DFT results

Q: What does SOGGA11 give for Sc₂SnSe [Cmcm]?
A: The volume is 22.9 Å³/atom.

Task: estimate the LAK result for BaTiO₃ [P3m1].
Answer: volume 14.2 Å³/atom
Experimentally, BaTiO3 (R3m) has a volume of 12.83 Å³/atom (diffraction).

Q: What does PET-OMat-S (machine-learned potential) give for Mo₂Co₃Al [Cmmm]?
A: The volume is 12.6 Å³/atom.

Task: estimate the PET-OMat-S+D3(BJ) (machine-learned potential) result for SbAsTe₃ [Pm] (Pm order with 50% unlike pairs).
Answer: volume 30.7 Å³/atom

Task: estimate the PET-OMAD-S (machine-learned potential) result for Cu3Ti-type Cu₃Sn.
Answer: volume 13.8 Å³/atom
In experiments on it, the volume is 14.05 Å³/atom (diffraction).

Q: What does PET-OMat-S (machine-learned potential) give for Cr₂Mn₃Al [P4/mmm] (at 2.5 GPa)?
A: The volume is 11.3 Å³/atom.

Task: estimate the DFT-LDA result for AgTlO2 [R-3m].
Answer: volume 15.9 Å³/atom

Q: What does r²SCAN give for Sr₂MnWO₆ [P2₁/c] (+0.8% biaxial strain in the (100) plane) (remark: not the ground state)?
A: The volume is 13.0 Å³/atom.
In experiments on unstrained Sr2MnWO6 (P21/c), the volume is 12.92 Å³/atom (diffraction).